First-principles data

When WGeSi2O8 (space group C2/m) is calculated with PBE, the heat of formation is -1.97 eV/atom. We ran WC on TaP (tantalum phosphide) (space group I4₁md, No. 109) and found that its cell volume per atom is 15.5 A^3/atom. When Al₃S₄ (space group Fd3̄m, No. 227) is calculated with PBE (remark: doubtful: it includes the strain energy of another functional's geometry), the heat of formation is -0.91 eV/atom. When TiVO₄ (space group P2₁/m, No. 11) (-2% uniaxial strain parallel to [010]) is calculated with PBEsol, the maximum distance from O to its first-shell neighbors is 1.997 Å and the strain averaged over the two transverse directions is 0.373 %. When InGa₅N₆ (space group Cm, No. 8) is calculated with PET-MAD-S 1.6 (machine-learned potential), the heat of formation is -0.55 eV/atom. When Hf₂CP (space group R3̄m, No. 166) is calculated with LDA, the DOS near E_F (about ±0.2 eV) is 0.300 states/eV per atom and the ⟨v_F⟩ is 6.940 10⁵ m/s. When HfTi₂Mo₃N₆ (space group P3m1, No. 156) is calculated with PBEsol, the cell volume per atom is 10.0 A^3/atom. When In₄Te₃ (tetraindium tritelluride) (space group R3̄m, No. 166) is calculated with rVV10, the heat of formation is -0.27 eV/atom. Measurements on In4Te3 (Pnnm) find a formation enthalpy of -235.5 kJ/mol, or -0.3487 eV/atom (powder, 298.15 K, bomb calorimetry of the reaction with Te to InTe). When SrCd₂As₂ (space group P3̄m1, No. 164) is calculated with SevenNet-l3i5 (machine-learned potential), the lowest q = 0 optical phonon frequency ν_opt (minus sign if imaginary) is 58.01 cm-1. When Zn3InPAs2 (space group P-6m2) is calculated with r2SCAN, the heat of formation is -0.13 eV/atom. We ran mBJ on Cd₃Mg₄O₇ (space group Imm2, No. 44) (-1% uniaxial strain parallel to [010]) and found that its electron effective mass is 0.40 m_0. When PbSrRu₂O₆ (space group Imm2, No. 44) (keeping the BaSrRu₂O₆ lattice) is calculated with r2SCAN, the magnetization M is 0.40 μ_B/atom. We ran revPBE on Sn₂N₂S (space group Immm, No. 71) and found that its heat of formation is 0.29 eV/atom. We ran PBEsol on ordered SrTi₀.₅Hf₀.₅O₃ (space group P4/mmm, No. 123) and found that its volumetric mass density is 6.446 g/cm^3, its mean NN distance is 2.137 Å, its cell length a is 5.644 Å, its c is 4.024 Å and its mean bond length between the Hf site and its 6 nearest neighbours is 2.039 Å. When PdS2 (space group P-3m1) is calculated with SCAN (remark: doubtful), the ⟨v_F⟩ is 4.240 10⁵ m/s. We ran r2SCAN on ordered InGa₀.₅Al₀.₅O₃ (space group P6̄m2, No. 187) (remark: without LO-TO splitting) and found that its ω_max(Γ) is 739 cm-1. When ordered Ga₀.₂₅Sc₀.₇₅N (space group P4̄3m, No. 215) is calculated with PBEsol (remark: without LO-TO splitting), the ω_max(Γ) is 623 cm-1. We ran PBE on rhombohedral antimony (space group R3̄m, No. 166) ((112̄0) biaxial strain, ε_∥ = +2.25%, ε_⊥ = 0) (remark: doubtful) and found that its elastic strain energy is 7.459 meV/atom. We ran PBE+D3(BJ) on HfS₂ (hafnium disulphide) (space group P3̄m1, No. 164) (keeping the NbS₂ lattice) (remark: without LO-TO splitting) and found that its ω_max(Γ) is 374 cm-1. In the lab, unstrained HfS2 (1T, P-3m1) shows a highest zone-centre phonon of 340.2 cm⁻¹ (300 K, Raman scattering). When Y₂GeSiO₇ (space group Cm, No. 8) (+0.5% (010) biaxial strain) is calculated with PBE, the cell length a is 7.019 Å, the b is 9.101 Å, the c is 4.917 Å, the volumetric mass density is 4.225 g/cm^3, the mean NN distance is 1.797 Å and the min. Ge–1NN distance is 1.755 Å. When NbMo₂ (space group P3̄m1, No. 164) (keeping the WMo₂ lattice) is calculated with PBEsol, the DOS near E_F (about ±0.2 eV) is 0.509 states/eV per atom and the ⟨v_F⟩ is 8.376 10⁵ m/s. We ran PW91 on NaSr₂NbS₆ (space group Fm3̄m, No. 225) (remark: doubtful: it includes the strain energy of another functional's geometry) and found that its heat of formation is -1.21 eV/atom. We ran MEAM (force field) on MnCoNi₆ (space group C2/m, No. 12) (+0.5% (001) biaxial strain) and found that its elastic strain energy is 0.492 meV/atom and its average in-plane stress (σ_xx + σ_yy)/2 (tensile > 0) is 1.406 GPa. We ran PBE on ZrTi3O8 (space group P-4m2) and found that its cell volume per atom is 12.4 A^3/atom. We ran HSE06@PBE on ordered AlP₀.₇₅As₀.₂₅ (space group Amm2, No. 38) and found that its computed min. direct gap is 2.170 eV. When MnSiO₄ (space group P2₁3, No. 198) is calculated with PBE+U, the cell length a is 7.526 Å. When Zr2CAl MAX phase (space group P63/mmc) is calculated with r2SCAN, the c33 is 239.4 GPa, the c44 is 96.19 GPa, the Poisson's ratio (Voigt–Reuss–Hill average) is 0.199, the polycrystalline longitudinal sound velocity is 7.046 km/s, the isotropic aggregate V_S is 4.319 km/s and the θ_D^el is 547.8 K. We ran PBE on RuCo₂NiSi₈ (space group R3m, No. 160) and found that its cell length a is 3.808 Å, its c is 38.67 Å, its volumetric mass density is 5.152 g/cm^3, its mean NN distance is 2.317 Å, its min. Co–1NN distance is 2.257 Å and its maximum distance from Co to its first-shell neighbors is 2.346 Å. We ran PBEsol on ordered PbZr₀.₅Ti₀.₅O₃ (space group Pmm2, No. 25) (remark: doubtful) and found that its harmonic mean of the directional hole effective masses is 0.480 m_0. When GaAl₂Sb₃ (space group P3m1, No. 156) (+2.4% (101̄0) biaxial strain) is calculated with GW (G0W0@PBE), the computed band gap is 0.76 eV. We ran MACE-MPA-0 (machine-learned potential) on Cd₂PdIn (space group F4̄3m, No. 216) and found that its lowest q = 0 optical phonon frequency ν_opt (minus sign if imaginary) is 53.85 cm-1. When CrTaN₂ (space group P4/mmm, No. 123) (spins antiparallel between neighbouring (100) planes) is calculated with TPSS (remark: doubtful: it includes the strain energy of another functional's geometry), the energy difference ΔE relative to the ferromagnetically initialised solution is 101.8 meV per Cr atom.